Simulation summary

1. W3Nb3Al2C4 in P3m1, No. 156: MS2 density of electronic states g(E) within roughly 0.4 eV on either side of the Fermi level 0.473 states/eV per atom
2. Cu2SSe in P3m1: PBE density ρ 5.117 g/cm³, mean NN distance 2.287 angstrom, lattice parameter a 3.712 angstrom, c 6.476 angstrom, mean distance between the copper site and the 4 closest atoms 2.331 angstrom
3. Al3GaSb2As2 in Pmm2, No. 25: SevenNet-l3i5 (machine-learned potential) (remark: without LO-TO splitting) highest-frequency Γ mode without LO–TO splitting 337 cm-1
4. Cd2SeTe in R3m, No. 160, constrained to the Hg2SeTe lattice: r²SCAN lowest Γ-point phonon frequency excluding acoustic modes (imaginary reported as negative) 31.85 cm-1
5. Y2Sc3N5 in C2/m, No. 12, uniaxial strain ∥ [100]: -0.8%: MACE-MPA-0 (machine-learned potential) E_strained − E_unstrained 0.947 meV per atom, uniaxial stress (+ tensile, − compressive) -2.923 GPa
6. ZrNbF6 in Fm-3m, No. 225: PBEsol bulk modulus 102 GPa
7. Cu3In3Sb2 in Pmm2: MACE-MPA-0 (machine-learned potential) volume 23 Å³ per atom
8. cotunnite-type PbF2, under biaxial strain of +2.4% in the (001) plane: PBEsol lattice parameter a 6.545 angstrom, unit-cell edge length b 3.950 angstrom, c 7.491 angstrom, density ρ 8.410 g/cm³, mean NN distance 2.417 angstrom, shortest F–X distance (X in the first shell) 2.393 angstrom [experiment: PbF2 (cotunnite (alpha), Pnma): a = 6.447, b = 3.902, c = 7.651 Å (powder, 300 K, Pnma setting, x-ray diffraction, on the paper's own axes); unstrained PbF2 (orthorhombic, Pnma): density 8240 kg/m³ (298 K)]
9. ScGaO3 in C2/m, No. 12: MACE-MPA-0 (machine-learned potential) volume 11 Å³ per atom
10. Sr2Nb2O7 in Cmc21, No. 36: PBEsol m_e* 0.90 m_0
11. Sr2HfTiO6 in C2/m, No. 12: PBEsol (remark: doubtful) directionally averaged hole effective mass (harmonic mean) 1.814 m_0
12. Y2TaNbO8 in C2: HSE06@PBE calculated minimum direct band gap 5.903 eV
13. Mo4Se5Te3 in Pm, No. 6, under biaxial strain of -0.5% in the (001) plane: HSE06 calculated band-gap energy 1.1 eV
14. Pt6AgZn in P4/mmm, No. 123, +1% strain along the [100] axis, no transverse cell relaxation: PET-OMAD-S (machine-learned potential) E_strained − E_unstrained 1.275 meV per atom, uniaxial stress (+ tensile, − compressive) 2.716 GPa
15. matlockite-type BaFCl in P4/nmm, +0.8% biaxial strain in the (001) plane: HSE06@PBE calculated band-gap energy 6.9 eV
16. GeO in Pmn21: rev-vdW-DF2 directionally averaged hole effective mass (harmonic mean) 0.517 m_0
17. HfGeSi2O8 in Pmmm: r²SCAN longest center-to-vertex distance in the O coordination polyhedron 1.968 angstrom
18. LaYSc2O6 in P4/mmm, No. 123: PBEsol directionally averaged hole effective mass (harmonic mean) 0.694 m_0
19. Sr2NbTiO6 in P4/mmm, +4.5% biaxial strain in the (001) plane: PBEsol density of electronic states g(E) within roughly 0.2 eV on either side of the Fermi level 0.230 states/eV per atom, E_strained − E_unstrained 57.02 meV per atom, ⟨σ_∥⟩ (tension positive) 14.73 GPa
20. bracewellite (HCrO2): PBE density ρ 4.253 g/cm³, mean NN distance 1.401 angstrom, lattice parameter a 9.856 angstrom, unit-cell edge length b 3.010 angstrom, c 4.474 angstrom, mean distance between the chromium site and the 6 closest atoms 2.007 angstrom [experiment: density 4.286 g/cm³ (bracewellite, X-ray density), a = 9.86 Å (powder, X-ray diffraction, on the paper's own axes)]
21. W3MoO12 in P4mm, No. 99: WC calculated band-gap energy 0.3 eV
22. HgCd3S2Se2 in P3m1: PBEsol modulus of rigidity (Hill average) 15.84 GPa, Young's modulus (Voigt–Reuss–Hill average) 43.44 GPa, C11 79.02 GPa, C12 48.32 GPa, C13 40.24 GPa, C33 89.45 GPa
23. GeSb2S4, sheet, both in-plane lattice constants changed by -1%: rev-vdW-DF2 E_strained − E_unstrained 1.694 meV per atom, average in-plane stress σ_2D (+ tensile, − compressive) -1.377 N/m
24. hexagonal La2O3 in P-3m1, +2% uniaxial strain along [1-100]: PET-MAD-S 1.6 (machine-learned potential) volume 16 Å³ per atom [experiment: unstrained La2O3 (Ia-3): volume 18.62 Å³/atom (diffraction)]